Calculated properties

TlI7 [P4/mbm] was studied in r2SCAN+rVV10, where its formation energy equals -0.16 eV per atom.
Within r2SCAN+D4, BrCl [#63] is found to have a formation energy of -0.12 eV per atom.
NaCaPt2P2 [Pmc21] was studied in r²SCAN, where its volume equals 19.6 Å³ per atom.
Within r2SCAN+U, BaYCuFeO₅ [#99] is found to have a density of 6.10 g/cm³ and an energy above competing phases of -14 meV/atom.
CsCo2F7 [P4/mbm] was studied in r²SCAN, where its calculated least direct gap equals 0.79 eV.
Within r2SCAN+U, NiMnAl2O6 [R-3] is found to have a density of 4.85 g/cm³ and an energy above competing phases of 71 meV/atom.
Th₂NiPt [#38] was studied in r²SCAN, where its bulk modulus equals 114 GPa.
vacancy-ordered double perovskite Cs₂TiBr₆ was studied in HSEsol, where its volume equals 33.6 Å³ per atom.
Experiment gives Ni2B (tetragonal, I4/mcm) a formation enthalpy of -63.8 kJ/mol (298 K). Ni2B [Fddd] was studied in r²SCAN, where its formation energy equals -0.26 eV per atom.
Within rev-vdW-DF2, NaBiS₂ [#15] is found to have a density of 5.21 g/cm³ and an energy above competing phases of 25 meV/atom.
LiNiWCl₆ [#17] was studied in r2SCAN+U+rVV10, where its net magnetic moment equals 0.56 μB per atom.
In the lab, HfO2 (P21/c) shows a shear modulus of 109.2 GPa (powder, sonic resonance at room temperature). In the lab, HfO2 (monoclinic, P21/c) shows a Young's modulus of 240 GPa (298 K). Within r²SCAN, anatase HfO₂ is found to have a shear modulus of 49 GPa and a Young's modulus of 136 GPa.
Co5InGa4 [P4/mmm] was studied in r²SCAN, where its volume equals 12.3 Å³ per atom.
BaSb₂N₄ [#62] was studied in r2SCAN+rVV10, where its net magnetic moment equals 0.00 μB per atom.
Within r2SCAN+U, Cs₂SrFeZr₂F₁₄ [#38] is found to have a volume of 17.0 Å³ per atom.
Within r2SCAN+rVV10, O₂H₄SeBr₂ [#1] is found to have a net magnetic moment of 0.00 μB per atom.
Within GGA-PBE, NaAuSn [#62] is found to have a density of 7.73 g/cm³, an energy above competing phases of -60 meV/atom, a cohesive energy of 2.80 eV/atom and a states at Fermi level of 0.26 per eV per atom.
Fe₃O₅ [#15] was studied in r²SCAN, where its density equals 5.10 g/cm³ and its cohesive energy equals 5.07 eV/atom.
Within BEEF-vdW, LiAgBa2Br6 [C2/m] is found to have a volume of 31.7 Å³ per atom.
Within r2SCAN+U, ZnCo₃Fe₈O₁₆ [#115] is found to have a net magnetic moment of 1.11 μB per atom.
Measurements on YTaO4 (phase not stated) find a density of 7.5 g/cm³ (Nb-activated phosphor). Within r²SCAN, T-YTaO₄ is found to have a density of 7.49 g/cm³, an energy above competing phases of 15 meV/atom and a cohesive energy of 7.45 eV/atom.
Ni₃MnFe₂O₈ [#166] was studied in r²SCAN, where its calculated least direct gap equals 0.73 eV.
Within r²SCAN, Cs2Cd3Sn2 [R-3m] (no spin) is found to have a density of 3.97 g/cm³ and a cohesive energy of 1.75 eV/atom.
U₂NiSb₄ [#115] was studied in GGA-PBE, where its calculated band gap equals 0.00 eV.